Calculated properties

barium squarate (BaC4O4) in I4/mcm, tetragonal was studied in r2SCAN+rVV10, where its formation energy equals -1.29 eV/atom.

Within GGA-PBEsol, Sc5MgIn3 in P63/mcm is found to have a formation energy of -0.42 eV/atom.

silicon ditelluride (SiTe2) in C2/c, monoclinic was studied in r2SCAN+rVV10, where its formation energy equals -0.02 eV/atom.

TlAsF6 in R-3 was studied in r2SCAN+rVV10, where its formation energy equals -2.36 eV/atom.

Within r²SCAN, Co6Mn5Si in Immm, orthorhombic is found to have a formation energy of -0.24 eV/atom.

A15 Nb3Os was studied in r²SCAN, where its formation energy equals -0.31 eV/atom.

Within r²SCAN, Sc2ZrCo9 in R-3m is found to have a formation energy of -0.19 eV/atom.

Within r2SCAN+rVV10, MgP2Zn2 in P4_2/nmc, tetragonal is found to have a formation energy of -0.44 eV/atom.

Within r2SCAN+rVV10, BiSn3Te4 in R-3m, rhombohedral is found to have a formation energy of -0.20 eV/atom.

InTi3 in I4/mmm, tetragonal (non-spin-polarized) was studied in r²SCAN, where its formation energy equals -0.18 eV/atom.

Cl8Mn2Na3 in C2/m, monoclinic was studied in r2SCAN+U+rVV10, where its formation energy equals -1.67 eV/atom.

Within r²SCAN, CuRhSc2 in Pmma, orthorhombic is found to have a formation energy of -0.67 eV/atom.

Cu2InAlSeS3 in P1 was studied in r²SCAN, where its formation energy equals -0.76 eV/atom.

Within r²SCAN, AgO in P21/c is found to have a formation energy of -0.16 eV/atom. In experiments on it, the formation enthalpy is -12 kJ/mol (at 298 K).

Bi2SrZn in I4/mmm, tetragonal was studied in r²SCAN, where its formation energy equals -0.53 eV/atom.

magnesium silicide (Mg2Si) in Fm-3m, cubic was studied in rev-vdW-DF2, where its formation energy equals -0.17 eV/atom. In the lab, it shows a formation enthalpy of -63.59 kJ/mol (cubic).